{"formula": "cubic elpasolite Cs2KMnF6", "xc": "revPBE+D3", "volume [Å³/atom]": 19.8}
{"formula": "half-Heusler GdPdBi", "xc": "PBE+D3", "formation energy [eV/atom]": -0.94}
{"formula": "Pd", "sg": "Fm-3m", "xc": "AM05", "net magnetic moment [μB/atom]": 0.00}
{"formula": "NbF5", "sg": "C2/m", "xc": "PBE0", "remark": "it relaxed far from the starting structure", "formation energy [eV/atom]": -3.25, "experimental value": "formation enthalpy = -1813.8 kJ/mol (298 K)"}
{"formula": "chalcopyrite MgSiP2", "xc": "DFT (PBE)", "lattice constant a [Å]": 5.749, "lattice constant c [Å]": 10.260, "experimental value": "a = 5.718 Å (chalcopyrite, 298 K)"}
{"formula": "Sr2Bi2O5", "sg": "Pnma", "xc": "AM05", "volume [Å³/atom]": 19.0}
{"formula": "Cs2ZnGe3Te8", "sg": "P212121", "xc": "HSEsol", "formation energy [eV/atom]": -0.48}
{"formula": "Be2SiO4", "sg": "R-3", "xc": "B3LYP", "computed least direct gap [eV]": 8.25, "experimental value": "band gap = 8.5 eV (single crystal, 300 K, estimate from VUV reflection and luminescence excitation spectra)"}
{"formula": "LiBaB9O15", "sg": "R-3c", "xc": "B3LYP", "volume [Å³/atom]": 11.8, "experimental value": "volume = 11.37 Å³/atom (293 K, diffraction)"}
{"formula": "Heusler Co2TiAl", "sg": "Fm-3m", "xc": "PBE+D3", "lattice constant a [Å]": 5.762, "experimental value": "a = 5.848 Å (L2_1)"}
{"formula": "ilmenite MgTiO3", "xc": "vdW-DF-cx", "volume [Å³/atom]": 10.3, "experimental value": "volume = 10.25 Å³/atom (diffraction)"}
{"formula": "CaFeSi2O6", "sg": "C2/c", "xc": "HSEsol", "elastic constant C33 [GPa]": 268, "elastic constant C44 [GPa]": 67.3, "elastic constant C66 [GPa]": 35.7}
{"formula": "EuCdGeSe4", "sg": "Ama2", "xc": "r2SCANh", "computed band gap [eV]": 1.10, "experimental value": "band gap = 2.25 eV"}
{"formula": "bcc Ba", "xc": "DFT (r2SCAN)", "longitudinal speed of sound [km/s]": 2.16, "transverse speed of sound [km/s]": 1.30, "Debye temperature [K]": 104, "experimental value": "longitudinal speed of sound = 2080 m/s, or 2.08 km/s (bcc, 293 K), transverse speed of sound = 1160 m/s (295 K), Debye temperature = 110 K (approximate value)"}
{"formula": "Y2Mo4O15", "sg": "P21/c", "xc": "LAK", "volume [Å³/atom]": 16.1, "experimental value": "volume = 15.79 Å³/atom (293 K, diffraction)"}
{"formula": "chalcopyrite CdGeAs2", "xc": "DFT (LDA)", "formation energy [eV/atom]": -0.05, "experimental value": "formation enthalpy = -64.8 kJ/mol"}